PBEsol predicts that vacancy-ordered double perovskite rubidium hexabromostannate has a volume of 33 Å³ per atom.
r2SCAN gives L12 In$_{3}$Y a volume of 25 Å³ per atom. As measured, it has a volume of 24.33 Å³/atom (diffraction).
PBEsol predicts that B2 nickel monoaluminide has a volume of 12 Å³ per atom. In experiments on NiAl (Pm-3m), the volume is 11.96 Å³/atom (diffraction).
MS2 predicts that zinc-blende ZnTe has a volume of 28 Å³ per atom. Experimentally, it has a volume of 28.08 Å³/atom (diffraction).
PBEsol predicts that Ti2IrAl (P4/mmm) has a volume of 15 Å³ per atom.
PBEsol predicts that layered lithium cobalt oxide (under biaxial strain of -1.2% in the (0001) plane) has a volume of 8 Å³ per atom. When unstrained LiCoO2 (R-3m) is measured, the volume is 8.04 Å³/atom (298 K, diffraction).
LDA predicts that perovskite-type Rh$_{3}$ScB has a volume of 13 Å³ per atom. In the lab, it shows a volume of 13.56 Å³/atom (diffraction).
r2SCAN predicts that SiGe (P$\bar{3}$m1, trigonal) (under biaxial strain of +2% in the (0001) plane) has a volume of 22 Å³ per atom.
rVV10 predicts that t-zirconia (under biaxial strain of +1% in the (001) plane) has a volume of 12 Å³ per atom. As measured, unstrained ZrO2 (P42/nmc) has a volume of 11.16 Å³/atom (diffraction).
PBE predicts that Ni$_{2}$LaSi$_{2}$ (I4/mmm, tetragonal) has a volume of 16 Å³ per atom.
LDA gives calcite-type scandium borate a volume of 10 Å³ per atom. Measurements on it find a volume of 9.93 Å³/atom (diffraction).
LDA gives AlBNP (P3m1) (+1% uniaxial strain along [11-20]) a volume of 11 Å³ per atom.